Simulation summary

HfPd2Ag2 [Cmmm, #65] | PBEsol | magnetization M: 0.00 μB per atom
SrMnSi [P4/nmm, #129] | HSE06 | computed lowest direct bandgap: 0.17 eV
NaZrSb [P4/nmm, #129] | r2SCAN (remark: the magnetic order is undecided) | maximum on-site magnetic moment: 0.16 μB | Js: 0.05 T | spin polarization ratio at the Fermi energy (absolute value): 7 %
MgZrAs2 [I41/amd, #141], (001)-oriented surface | r2SCAN | γ_surf: 0.61 J m⁻²
MgCdSi2P4 [I-4, #82] | r2SCANh | computed lowest direct bandgap: 2.19 eV | computed electronic band gap Eg with SOC included: 2.18 eV | mass per unit volume: 3.14 g cm⁻³ | formation energy ΔEcp relative to the most competing phases: -2 meV atom⁻¹
Li2Zr3N4 [R3m, #160] | r2SCAN | volume: 11.1 A^3/atom
alpha-Y2Si2O7 [P-1] | PBE0 | computed Eg: 7.31 eV
Ti2RuAl [Pmma, #51] | PBEsol | volume: 14.8 A^3/atom
Cs3Ga6IrS12 [R3, #146] | r2SCAN | magnetization M: 0.00 μB per atom
W7ReSi4 [C2, #5] | r2SCAN | compression modulus: 304 GPa
Nb3IrAl2 [P6/mmm, #191], (20-21)-oriented surface | r2SCAN | work function: 4.36 eV
Rh5Cd2SiB2 [Pmmm, #47] | r2SCAN | shear modulus G: 68 GPa | tensile modulus: 181 GPa
Ca3BeV12O32 [Cm, #8] | HSE06 (remark: the magnetic order is undecided) | maximum on-site magnetic moment: 0.76 μB | Js: 0.07 T | energetic preference for ferromagnetism over the lowest-lying alternative ordering: 0.0 meV per magnetic atom
Co2(TeO3)F2 [Pnma, #62] | r2SCAN+U | volume: 12.6 A^3/atom [experiment: volume = 12.46 Å³/atom (293 K, diffraction)]
KZr4N5 [R-3m] | r2SCAN | mass per unit volume: 5.90 g cm⁻³ | formation energy ΔEcp relative to the most competing phases: 9 meV atom⁻¹ | atomization energy per atom: 6.45 eV per atom | total density of states (TDOS) at EF: 0.15 per eV per atom
Zn2BeS3 [Cmc21, #36], substitutional P on the S site (P_S) | the study of a defect (r2SCAN+rVV10, against HSE06's band edges, with one trapped carrier's self-interaction removed) | defect formation enthalpy at mid-gap EF under the growth conditions most favourable to the defect: 0.41 eV